First-principles data

[r²SCAN+rVV10] hexagonal La2O3 (P-3m1): bulk modulus = 125 GPa; vs experiment: bulk modulus 113 GPa (A-type hexagonal)
[r²SCAN] Zr11N12 (R-3m): net moment = 0.05 μB/atom
[HSE06] NaBaHfSbO6 (P42/nnm): net moment = 0.00 μB/atom
[r²SCAN] Zr3Re2Si3C (10-10) surface (P63/mcm): work function = 4.63 eV
[r²SCAN] Ba8ScHf3Ta4O24 (Pm-3m): net moment = 0.00 μB/atom
[r²SCAN] Cs5H4 (P-3m1): volume = 39.0 Å³/atom
[r²SCAN] TcSi22O44(PO4) (C2) (remark: the magnetic order is undecided): net moment = 0.06 μB/atom
[r²SCAN] Li2CaHf2N4 (R-3m): bulk modulus = 161 GPa
[r²SCAN] TiTa4N5 (11-23) surface (P-62m): surface energy = 2.96 J/m2
[r²SCAN] half-Heusler ZrNiSn (F-43m): volume = 19.1 Å³/atom; vs experiment: volume 19.04 Å³/atom (diffraction)
[r²SCAN] MoO3 (P213): energy of formation = -2.00 eV/atom; vs experiment: MoO3 (orthorhombic MoO3 type, Pnma): formation enthalpy -180.3 kcal/mol (298 K)
[r²SCAN] V2O5 (P-4m2): density = 3.43 g/cm³, energy above competing phases = 14 meV/atom, cohesive energy = 5.83 eV/atom; vs experiment: V2O5 (Pmmn): cohesive energy 5.56 eV per atom; V2O5 (rhombic, Pmmn): density 3.357 g/cm³ (291 K)
[r²SCAN] Y2Co9Si (Immm): net moment = 1.18 μB/atom
[r²SCAN] SrNdAlGeO6 (P4/n) (remark: 4f moments left out): net moment = 0.00 μB/atom
[r²SCAN+U] NiWO4 (P-421m): overpotential of oxygen evolution = 1.00 V, free energy of the step from OH to O = 2.23 eV, free energy of adsorbed OH = 1.78 eV, distance from 1.6 eV of the free energy of the step from OH to O = 0.63 eV
[G0W0@r²SCAN] Y2O2S (Immm): least direct gap by G0W0 from r2SCAN = 5.36 eV, excess of the least direct gap over the band gap by G0W0 from r2SCAN = 0.35 eV